{"formula": "hexagonal PtNi5", "sg": "P-6m2", "case": "keeping the CoNi5 lattice", "xc": "DFT (r2SCAN)", "magnetization M [μB per atom]": 0.63}
{"formula": "rhombohedral CaCdO2", "sg": "R-3m", "xc": "DFT (r2SCAN)", "theoretical energy band gap [eV]": 2.47, "observed": "Cd0.5Ca0.5O (alloy, Fm-3m): optical gap 2.83 eV"}
{"formula": "trigonal Sr2MgSe3", "sg": "P-3m1", "case": "keeping the Sr2MgS3 lattice", "xc": "DFT (r2SCAN)", "mean nearest-neighbour (NN) spacing [angstrom]": 2.849, "average distance from the Se site to its 6 nearest neighbors [angstrom]": 2.890}
{"formula": "orthorhombic Sr2MgP2", "sg": "Cmc21", "xc": "PET-MAD-S 1.6 (machine-learned potential)", "bulk modulus [GPa]": 45}